formula & space group & system & functional & remark & result & experimental value \\
\hline
rock-salt AlP & Fm-3m & - & PBEsol & - & cell volume per atom 16 Å3/atom & - \\
gamma-cuprous bromide & F4̄3m, #216 & - & optB86b-vdW & without LO-TO splitting & highest phonon wavenumber at q = 0 (without LO–TO splitting) 132 1/cm & highest zone-centre phonon = 138 cm⁻¹ (single crystal, 80 K, Raman) \\
trigonal Ni₂Au₂In₃Sn₃ intermetallic & P3m1, #156 & - & rSCAN & - & density of states N(E) averaged over approximately E_F ± 0.2 eV 0.305 states/eV per atom & - \\
ZrS2 & - & sheet, +1% biaxial strain in its plane & PBE0@PBE & - & electron affinity 4.4 eV & - \\